DFT results

Q: What does PBEsol give for HfTi₃C₄ (Pm-3m)?
A: The average volume per atom is 10.6 Å³/atom.

Q: What does PBEsol give for AlB2N3 (I-4m2) (remark: doubtful)?
A: The m_h* (harmonic average over directions) is 0.783 m0.

Task: estimate the rVV10 result for HfZrTi₂N₄ (P4/mmm).
Answer: calculated E_g 0.00 eV

Task: estimate the PBEsol result for IrPtNiAl₃ (P4mm).
Answer: electron-phonon resistivity at 300 K 14.0 micro-ohm cm

Q: What does LDA give for TaZr₂C₂N (P3m1)?
A: The average volume per atom is 11.7 Å³/atom.

Task: estimate the PBEsol result for rock-salt strontium sulfide (+1.2% [111] uniaxial strain).
Answer: softest optical mode frequency at q = 0 (negative if unstable) 182.6 cm-1, κ_l,avg (300 K) 11.94 W m-1 K-1, lattice contribution to the thermal conductivity normal to the c axis at 300 K 12.01 W m-1 K-1, κ_L,c(300 K) 11.81 W m-1 K-1 and isotropic average of the lattice thermal conductivity tensor at 300 K in the absence of isotopic disorder 12.04 W m-1 K-1

Q: What does PBE give for Cu (Fm-3m) (-0.75% biaxial strain in the (001) plane)?
A: The calculated E_g is 0.00 eV.
As measured, unstrained Cu (Fm-3m) has a band gap of 0 eV (a metal, no gap).

Task: estimate the GW (G0W0 from PBE) result for 2H-tin disulfide ((0001) biaxial strain, ε = +1.5%) (remark: doubtful: the cell may not be fully relaxed).
Answer: calculated E_g 1.94 eV
Measurements on SnS2 (P-3m1) find a band gap of 2.2 eV (n-type).

Q: What does r²SCAN give for Ti₂TaRu₃ (P4/mmm)?
A: The softest optical mode frequency at q = 0 (negative if unstable) is 95.90 cm-1.

Q: What does PET-OMAD-S (machine-learned potential) give for face-centered cubic technetium?
A: The bulk modulus is 266 GPa.
As measured, Tc (P63/mmc) has a bulk modulus of 281 GPa.

Q: What does PET-MAD-S 1.6 (machine-learned potential) give for K₄CdSb₂ (R-3m)?
A: The enthalpy of formation is -0.57 eV/atom.

Task: estimate the r²SCAN result for TiAgCuRu (P4mm).
Answer: enthalpy of formation -0.14 eV/atom

Q: What does HSE06@PBE give for zinc-blende boron phosphide (F-43m)?
A: The calculated E_g is 1.97 eV.
Measurements on BP (F-43m) find a band gap of 2.1 eV (indirect).

Task: estimate the PBEsol result for HgF2 (Fm-3m) (at 3 GPa).
Answer: CBM effective mass 0.27 m0

Task: estimate the PET-OMAD-S (machine-learned potential) result for BaB6 (Pm-3m).
Answer: bulk modulus 148 GPa

Q: What does PBEsol give for Ti₃AlGe (Pm-3m)?
A: The Drude plasma energy ħω_p averaged over directions is 2.345 eV, the mean ρ_0 × λ over crystal directions is 18.21 10⁻¹⁶ Ω m² and the Poisson's ratio ν_H in the Hill approximation is 0.307.

Task: estimate the PBEsol result for Mo (molybdenum) (+1% [111] uniaxial strain).
Answer: e-ph resistivity at 300 K (I ∥ ab) 5.360 micro-ohm cm, ρ_ph(300 K) along c 5.380 micro-ohm cm, EPC constant λ 0.431 and electron mean free path λ (300 K) 12.58 nm
Measurements on unstrained Mo (Im-3m) find a resistivity of 5.03 μΩ cm (273 K, ideal part, residual resistivity excluded) and a resistivity of 5.2 μΩ cm (293 K). Measurements on unstrained Mo (bcc, Im-3m) find an electron–phonon coupling constant of 0.41 (by McMillan's formula, from McMillan equation with mu* = 0.13).

Task: estimate the TASK result for rock-salt barium telluride.
Answer: calculated minimum vertical band gap 3.213 eV

Q: What does LDA give for wurtzite zinc sulphide (P6₃mc) ((0001) biaxial strain, ε = +1.5%)?
A: The calculated minimum vertical band gap is 1.984 eV.
Measurements on unstrained ZnS (2H, P63mc) find a band gap of 3.91 eV (2 K, gap at Gamma).

Task: estimate the revPBE result for YB₂ (yttrium diboride) (P6/mmm) (keeping the ScB₂ lattice).
Answer: calculated E_g 0.00 eV
When unstrained YB2 (phase not stated) is measured, the band gap is 0 eV (metallic, no gap).

Q: What does PBEsol give for chalcopyrite zinc tin arsenide?
A: The unit-cell parameter a is 5.845 Å, the lattice parameter c is 11.75 Å, the crystallographic density D_x is 5.527 g cm⁻³ and the mean NN distance is 2.495 Å.
In the lab, ZnSnAs2 (I-42d) shows a = 5.851, c = 11.703 Å (experimental value quoted from earlier work) and a density of 5.53 g/cm³ (chalcopyrite, pycnometric).

Task: estimate the PBEsol result for InAlN₂ (P3m1).
Answer: unit-cell parameter a 3.307 Å, lattice parameter c 5.449 Å, crystallographic density D_x 5.463 g cm⁻³ and mean NN distance 1.953 Å

Q: What does Stillinger-Weber (force field) give for ZnSe (zinc selenide) (-1.6% [001] uniaxial strain)?
A: The average volume per atom is 22.7 Å³/atom.
Experimentally, unstrained ZnSe (F-43m) has a volume of 22.55 Å³/atom (diffraction).

Task: estimate the AM05 result for NbMoCSi (P3m1).
Answer: calculated E_g 0.00 eV

Q: What does PBE give for HAlO2 (Pmn21) (+3% biaxial strain in the (001) plane) (remark: doubtful)?
A: The m_h* (harmonic average over directions) is 1.850 m0.

Q: What does GLLB-SC give for cubic potassium bismuthide?
A: The CBM effective mass is 0.16 m0.

Task: estimate the GLLB-SC result for SnSiO₄ (I4₁/amd).
Answer: m_h* (harmonic average over directions) 3.265 m0

Q: What does r²SCAN give for HfZr₃N₄ (P4/mmm)?
A: The average DOS within approximately ±0.2 eV of the Fermi level is 0.306 states/eV per atom, the Voigt–Reuss–Hill shear modulus is 160.3 GPa, the VRH Young's modulus is 400.9 GPa, the C11 is 469.7 GPa, the C12 is 204.7 GPa and the C13 is 124.1 GPa.

Task: estimate the PBE result for CuAu-ordered InGaP₂ (P-4m2).
Answer: enthalpy of formation -0.32 eV/atom

Task: estimate the r²SCAN result for CoAgAl₃ (P3m1).
Answer: ab-plane ρ × λ 13.89 10⁻¹⁶ Ω m², ρλ along the c-axis 28.05 10⁻¹⁶ Ω m², Poisson's ratio ν_H in the Hill approximation 0.246, aggregate compressional wave velocity V_P 6.502 km/s, shear sound speed (polycrystalline) 3.774 km/s and Debye temperature (elastic) 503.2 K

Task: estimate the PET-OMat-S (machine-learned potential) result for NbZr₂TiN₄ (P4/mmm).
Answer: softest optical mode frequency at q = 0 (negative if unstable) 102.1 cm-1

Q: What does optB88-vdW give for Pt₂CuAl (P4/mmm)?
A: The average DOS within approximately ±0.2 eV of the Fermi level is 0.186 states/eV per atom and the ⟨v_F⟩ is 6.256 10⁵ m/s.